DFT results

half-Heusler TiNiSb
functional: DFT-r2SCAN
atomic volume: 17.3 Å³/atom
measured: volume 16.87 Å³/atom (diffraction)

Zr25O30SeS19 in I4
functional: DFT-HSE06
atomic volume: 13.1 Å³/atom

hexagonal boron nitride in P63/mmc, hexagonal
functional: r2SCAN+rVV10
density: 2.17 g/cc
formation energy ΔE_cp relative to the most competing phases: 14 meV per atom
cohesive energy per atom: 6.94 eV/atom
measured: density 2.25 g/cm³ (graphite-like, crystal specific gravity), cohesive energy 6.6 eV per atom (hexagonal)

alpha-Sr2VO4
functional: DFT-r2SCAN
remark: the magnetic order is undecided
net magnetization: 0.14 Bohr magnetons per atom

cubic Zn3Sn5Ge2P6 in I-43m, cubic
functional: DFT-r2SCAN
density: 4.83 g/cc
formation energy ΔE_cp relative to the most competing phases: 37 meV per atom
cohesive energy per atom: 3.23 eV/atom

Dy3YSe6 in R3
functional: DFT-r2SCAN
formation energy from the elements: -2.17 eV/atom

rhombohedral Mg2ReB4F in R-3m, rhombohedral
functional: DFT-r2SCAN
density: 6.35 g/cc
cohesive energy per atom: 5.12 eV/atom
N(E_F): 0.446 per eV per atom

hexagonal BaAgP in P63/mmc, hexagonal, (10-13)-oriented surface
functional: DFT-r2SCAN
γ_surf: 0.73 J/m²

zinc monoxide
functional: r2SCAN's harmonic phonons
band-gap ZPR (fixed lattice, r2SCAN phonons): -217 meV
ΔE_g(300 K) at fixed lattice parameters with r2SCAN phonons: -288 meV

TlGd4Al3Ta2O16 in C2/c
functional: DFT-HSE06
computed minimum direct band gap: 4.50 eV

monoclinic Ta2Te3 in C2/m, monoclinic
functional: optB86b-vdW
density: 9.44 g/cc
formation energy ΔE_cp relative to the most competing phases: -11 meV per atom
N(E_F): 0.48 per eV per atom

cubic rubidium astatide in Pm-3m, cubic
functional: r2SCAN+rVV10
net magnetization: 0.00 Bohr magnetons per atom

hexagonal Hf4AsN4Te in P-6m2, hexagonal
functional: DFT-r2SCAN
incompressibility: 149 GPa

trigonal Ti2WOs3 in P-3m1, trigonal
functional: DFT-r2SCAN
formation energy from the elements: -0.40 eV/atom

As2O5 in C2/c, interstitial H
functional: the study of a defect in DD-RSH-CAM (with r2SCAN+rVV10's lattice and size correction)
depth of the hydrogen interstitial donor level below the conduction band edge, from DD-RSH-CAM: 0.55 eV
defect acceptor level above the VBM (DD-RSH-CAM): 5.42 eV
DD-RSH-CAM energy separation between the deepest defect level and the nearer of the VBM and CBM: 0.55 eV
H⁺ interstitial formation energy for E_F at the top of the valence band (DD-RSH-CAM, chemical potential set by H2 gas): -4.26 eV

rhombohedral ordered Zr1.5Ti0.5CN in R-3m, rhombohedral
functional: DFT-r2SCAN
incompressibility: 249 GPa

triclinic lithium dimolybdate in P-1, triclinic
functional: r2SCAN+U+rVV10
atomic volume: 12.1 Å³/atom

La2MgHfO6 in P21/c
functional: a hybrid's calculation of manganese's light (HSE06 ΔSCF on r2SCAN+U's structure, scaled to measurement)
E_em(Mn²⁺): 1.58 eV

orthorhombic barium metaniobate in Pbam, orthorhombic
functional: r2SCANh
static dielectric constant ε_0: 72.8
measured: BaNb2O6 (hexagonal): static permittivity 42 (ceramic, at microwave frequencies)

tetragonal Mo4GaB4 in P-4m2, tetragonal
functional: DFT-r2SCAN
shear modulus: 180 GPa
E: 446 GPa

orthorhombic ditantalum carbide in Pbcn, orthorhombic, (010)-oriented surface
functional: DFT-r2SCAN
γ_surf: 3.56 J/m²

orthorhombic CaMgHf2O6 in Pmc21, orthorhombic
functional: DFT-r2SCAN
density: 7.17 g/cc
cohesive energy per atom: 6.85 eV/atom

SrLaMnAlO6 in F-43m
functional: DFT-HSE06
computed energy gap: 3.12 eV

trigonal LaPrF6 in P321, trigonal
functional: r2SCAN+rVV10
shear modulus: 49 GPa
E: 130 GPa

tetragonal lithium metathioborate in I-42d, tetragonal
functional: DFT-r2SCAN
effective mass of electrons: 0.42 m0

orthorhombic Ag2Au in Cmcm, orthorhombic
functional: r2SCAN+D4
net magnetization: 0.00 Bohr magnetons per atom

hexagonal CaPd6Bi in P-6m2, hexagonal
functional: DFT-r2SCAN
density: 10.72 g/cc
formation energy ΔE_cp relative to the most competing phases: 42 meV per atom
cohesive energy per atom: 4.00 eV/atom
N(E_F): 0.48 per eV per atom

trigonal SnGe8As in P-3m1, trigonal
functional: r2SCAN+rVV10
formation energy from the elements: 0.01 eV/atom

tetragonal Zr3As in P4/nmm, tetragonal
functional: DFT-r2SCAN
formation energy from the elements: -0.53 eV/atom

orthorhombic LiHg2GaS4 in Pmn21, orthorhombic
functional: DFT-r2SCAN
density: 5.50 g/cc
formation energy ΔE_cp relative to the most competing phases: 17 meV per atom
cohesive energy per atom: 2.84 eV/atom

tetragonal Pd2SiSe4 in I422, tetragonal
functional: rev-vdW-DF2
atomic volume: 22.5 Å³/atom

rhombohedral Al7Cr3Te14 in R-3, rhombohedral, (0001)-oriented surface
functional: r2SCAN+rVV10
work function Φ: 3.73 eV